Within HSE06, TlSbTe2 in R-3m is found to have a calculated least direct gap of 0.33 eV.
InAlS3 in Cmc21 was studied in HSE06, where its calculated least direct gap equals 3.11 eV.
SnH2·NH3·H2O in P21 was studied in HSE06, where its calculated least direct gap equals 3.13 eV.
Rb3OCl in R-3c was studied in HSE06, where its calculated least direct gap equals 1.82 eV.
Within r2SCAN+rVV10, Pb2ThGe2O8 in C2/m is found to have a calculated least direct gap of 3.96 eV.
Within HSE06, DySbOS2 in Pmn21 (remark: 4f levels left out) is found to have a calculated least direct gap of 0.47 eV.
Pb3Bi2O3 in P21/m was studied in HSE06, where its calculated least direct gap equals 0.21 eV.
GaAl2N3 in P3m1 was studied in HSE06, where its calculated least direct gap equals 4.13 eV. Experimentally, GaAl2N3 (alloy, P63mc) has a band gap of 4.87 eV (film, optical transmittance and reflectance).
Within HSE06, Cs2S2O5 in P21/m is found to have a calculated least direct gap of 4.71 eV.
LuCr2Ga in Fm-3m was studied in HSE06, where its calculated least direct gap equals 1.71 eV.
HgAlS2 in P-1 was studied in r2SCAN+rVV10, where its calculated least direct gap equals 2.30 eV.
BaSrHfZrO6 in P4mm was studied in HSE06, where its calculated least direct gap equals 5.22 eV.
Within rev-vdW-DF2, RbI3 in Cmcm is found to have a calculated least direct gap of 1.25 eV.
scheelite-type YVO4 in I41/a was studied in HSE06, where its calculated least direct gap equals 4.40 eV. Experiment gives YVO4 (I41/amd) a band gap of 3.78 eV (optical absorption).
rhombohedral BiI3 in R-3 was studied in HSE06, where its calculated least direct gap equals 3.18 eV. Experiment gives it a smallest direct gap of 1.96 eV (single crystal, spectroscopic ellipsometry).
FeGeO3 in P-1 was studied in HSE06, where its calculated least direct gap equals 2.71 eV.